tetragonal VTiO₄ in I4̄m2 (+1% biaxial strain in the (110) plane) was studied in PBEsol+U, where its net magnetization equals 0.17 μB/atom.
Within MACE-MPA-0 (machine-learned potential), tetragonal Hg₃ZnSeTe₃ in P4/mmm is found to have a lowest optical phonon frequency at Γ (imaginary shown as negative) of -107.8 cm-1.
rhombohedral Cs₂O in R3̄m was studied in PBE, where its mean atomic volume equals 39.2 Å³ per atom. Measurements on it find a volume of 33.10 Å³/atom (diffraction).
A 2D slab of ZrHf₃Se₇Te (+4.8% biaxial strain in its plane) was studied in PBE, where its electron affinity equals 4.88 eV.